Calculated properties

N2VZr in Pmmn, No. 59 by LDA (remark: doubtful) → V/N 10.1 Å^3/atom
CdSe3Te3Zn5 in P3m1, No. 156 by PBEsol → bulk modulus B0 53 GPa
BaFeLa2O6 in R-3, No. 148 by rSCAN (remark: doubtful: it includes the strain energy of another functional's geometry) → heat of formation -2.68 eV/atom
NNb in Fm-3m, No. 225, on the lattice of ZrN by PBE → DOS near EF (about ±0.2 eV) 0.600 states/eV per atom, Fermi velocity averaged over the Fermi surface 7.140 10⁵ m/s, arithmetic mean of the Voigt and Reuss shear moduli 82.87 GPa, aggregate Young's modulus Y (VRH) 214.7 GPa, second-order elastic constant C11 337.7 GPa, second-order elastic constant C12 93.77 GPa; vs measured: unstrained NNb (Fm-3m): shear modulus 165 GPa (Voigt average of elastic constants measured by neutron scattering), C11 608 GPa (295 K, neutron scattering), C12 134 GPa (295 K, neutron scattering); unstrained NNb (cubic, Fm-3m): Young's modulus 360 GPa (298 K)
vacancy-ordered double perovskite Cl6Cs2Te in Fm-3m, No. 225, +2% biaxial strain in the (001) plane, other dimensions held by r²SCAN → CBM effective mass 0.72 m₀
Co3Fe3Pt2 in Pmmm, No. 47, +2.25% uniaxial strain along [100], other dimensions held by LDA → DOS near EF (about ±0.2 eV) 1.216 states/eV per atom, spin polarization around the Fermi energy -33.20 %, largest atomic spin magnetic moment 2.606 μ_B
CaGa2Zn2 in P4/nmm, No. 129 by PBEsol → DOS near EF (about ±0.2 eV) 0.325 states/eV per atom
ordered Ga0.5Al0.5Sb in R3m, No. 160 by vdW-DF (remark: without LO-TO splitting) → maximum zone-center phonon frequency (no LO-TO splitting) 299 cm^-1
KLaSn2O6 in Fm-3m by PBE (remark: doubtful) → bulk modulus B0 148 GPa
wurtzite CdTe in P6_3mc, No. 186 by PW91 → lowest Γ-point phonon frequency excluding acoustic modes (imaginary reported as negative) 27.90 cm^-1
B8C4LaY in I4/mmm, No. 139 by PET-OMat-S (machine-learned potential) → second-order elastic constant C44 61.77 GPa
GeMoSi3Ti3 in Pmm2, No. 25 by PBEsol → cell length a 3.499 Å, cell length b 4.422 Å, lattice parameter c 7.511 Å, mass per unit volume 5.664 g cm⁻³, mean distance to the closest neighbouring atom 2.552 Å, min. Ge–1NN distance 2.603 Å